DFT results

Calculations on LaY3Hf4O14 (space group R-3m, #166) with vdW-DF2 (remark: doubtful) yield a harmonic mean of the directional hole effective masses of 0.866 mₑ.

Calculations on GeSi13 (space group Cm, #8) (ε_[010] = +0.8%, uniaxial) with DFT (PBEsol) yield a harmonic mean of the directional hole effective masses of 0.211 mₑ, an E_strained − E_unstrained of 0.616 meV atom⁻¹ and a uniaxial stress (+ tensile, − compressive) of 1.225 GPa.

With WC, we obtain for AuBGeS4 (space group I-4, #82) (at the lattice parameters of AgBGeS4) a harmonic mean of the directional hole effective masses of 1.555 mₑ.

Calculations on C4MnNS5 (space group C2/c, #15) with DFT (LDA) yield a harmonic mean of the directional hole effective masses of 2.519 mₑ.

Calculations on cinnabar (mercury sulfide) (space group P3_221, #154) (+1.5% [1-100]/[11-20] shear strain) with MS0 yield a harmonic mean of the directional hole effective masses of 1.184 mₑ.

With DFT (PBEsol), we obtain for Mg6S2Se3Te (space group Pm, #6) (remark: doubtful) a harmonic mean of the directional hole effective masses of 0.625 mₑ.

With TASK, we obtain for NaScTi2O6 (space group R3, #146) (remark: doubtful) a harmonic mean of the directional hole effective masses of 2.810 mₑ.

Calculations on In4GaB2N7 (space group Imm2, #44) with DFT (LDA) yield a harmonic mean of the directional hole effective masses of 1.001 mₑ.

With DFT (r2SCAN), we obtain for Mg2Cd5Te7 (space group R3m, #160) a harmonic mean of the directional hole effective masses of 0.306 mₑ.

Calculations on SrPbSn2O6 (space group I-42m, #121) ((100) in-plane biaxial strain of +1.5%) with WC yield a harmonic mean of the directional hole effective masses of 1.266 mₑ.

With rev-vdW-DF2, we obtain for C6H16Al2Cl4N2 (space group P-1, #2) a harmonic mean of the directional hole effective masses of 2.689 mₑ.

Calculations on C4H10N2O4 (space group Pccn, #56) ((010) in-plane biaxial strain of -2%) with HISS (remark: doubtful) yield a harmonic mean of the directional hole effective masses of 2.902 mₑ.

Calculations on LiLa2FeO6 (space group R-3, #148) with LDA+U (remark: not the ground state; doubtful) yield a harmonic mean of the directional hole effective masses of 1.368 mₑ.

With DFT (PBEsol), we obtain for Y2CuAgO4 (space group P-6m2, #187) (remark: doubtful) a harmonic mean of the directional hole effective masses of 4.637 mₑ.

Calculations on Sn2MgO3 (space group Pmn2_1, #31) ((001) in-plane biaxial strain of +1%) with BLYP yield a harmonic mean of the directional hole effective masses of 0.651 mₑ.

Calculations on 2H-zinc selenide (ε_[1-100] = -2.25%, uniaxial) with optB88-vdW yield a harmonic mean of the directional hole effective masses of 0.243 mₑ, an E_strained − E_unstrained of 2.625 meV atom⁻¹ and a uniaxial stress (+ tensile, − compressive) of -1.585 GPa. As measured, unstrained ZnSe (zincblende, F-43m) has a hole mass of 0.6 m_e.

Calculations on LaSiNbO6 (space group P-31c, #163) with DFT (r2SCAN) (remark: doubtful) yield a harmonic mean of the directional hole effective masses of 1.191 mₑ.

Calculations on PtGe2O4 (space group P21/c) with r2SCAN+rVV10 yield a harmonic mean of the directional hole effective masses of 0.953 mₑ and a median optical transition energy E_med of 5.977 eV.

With r2SCAN+D4, we obtain for Sr2AuP (space group R3m) a harmonic mean of the directional hole effective masses of 1.637 mₑ.

Calculations on Cs2MnF6 (space group P-3m1) (-1% biaxial strain in the (0001) plane) with DFT (r2SCAN) (remark: doubtful) yield a harmonic mean of the directional hole effective masses of 7.514 mₑ.

Calculations on NaAlS2 (space group R-3m, #166) with hybrid DFT (HSE06) (remark: doubtful) yield a harmonic mean of the directional hole effective masses of 0.726 mₑ.

With DFT (r2SCAN), we obtain for Ge6SSe2Te3 (space group C2/m, #12) (remark: doubtful: the gap is so narrow that the bands may be inverted) a harmonic mean of the directional hole effective masses of 0.025 mₑ.

With TM, we obtain for As2SSe2 (space group R-3m, #166) (ε_[11-20] = +2.4%, uniaxial) a harmonic mean of the directional hole effective masses of 0.388 mₑ.

With HSE12, we obtain for C12H10Cl2HgN2O4 (space group P-1, #2) (P = 2 GPa) (remark: doubtful) a harmonic mean of the directional hole effective masses of 1.658 mₑ.

Calculations on B4P3Bi (space group I-42m, #121) with SOGGA11 yield a harmonic mean of the directional hole effective masses of 0.274 mₑ, an isotropic shear modulus μ (Hill approximation) of 123.7 GPa, an E_Hill of 289.6 GPa, an elastic tensor component C11 of 276.6 GPa and an elastic tensor component C12 of 79.32 GPa.

Calculations on rhombohedral Ba2BiTaO6 (P = 6 GPa) with rev-vdW-DF2 (remark: doubtful) yield a harmonic mean of the directional hole effective masses of 0.405 mₑ.

Calculations on moganite (SiO2) (space group C2/c) (+1.6% biaxial strain in the (010) plane) with DFT (r2SCAN) (remark: doubtful) yield a harmonic mean of the directional hole effective masses of 3.480 mₑ.

Calculations on wurtzite indium phosphide (space group P6_3mc, #186) with DFT (r2SCAN) yield a harmonic mean of the directional hole effective masses of 0.208 mₑ. Experiment gives InP (P63mc) a hole mass of 0.25 m_e (nanostructure, in the basal plane, magneto-photoluminescence up to 29 T).

Calculations on CsLuTe2 (space group P6_3/mmc, #194) with DFT (PBEsol) yield a harmonic mean of the directional hole effective masses of 0.360 mₑ, an isotropic shear modulus μ (Hill approximation) of 18.07 GPa, an E_Hill of 45.24 GPa, an elastic tensor component C11 of 50.13 GPa and an elastic tensor component C12 of 18.67 GPa.

Calculations on CoIn2S4 (space group I-4, #82) with vdW-DF2 yield a harmonic mean of the directional hole effective masses of 1.081 mₑ and a maximum site-projected spin moment of 2.185 μB.

Calculations on SnH3Cl (space group Cmc2_1, #36) with rVV10 yield a harmonic mean of the directional hole effective masses of 1.375 mₑ.

Calculations on Mg3Al2P4 (space group C2/c, #15) with DFT (r2SCAN) yield a harmonic mean of the directional hole effective masses of 0.455 mₑ, an isotropic shear modulus μ (Hill approximation) of 30.71 GPa, an E_Hill of 77.82 GPa, a Hill-averaged Poisson ratio of 0.267 and a polycrystalline longitudinal sound velocity of 6.432 km/s.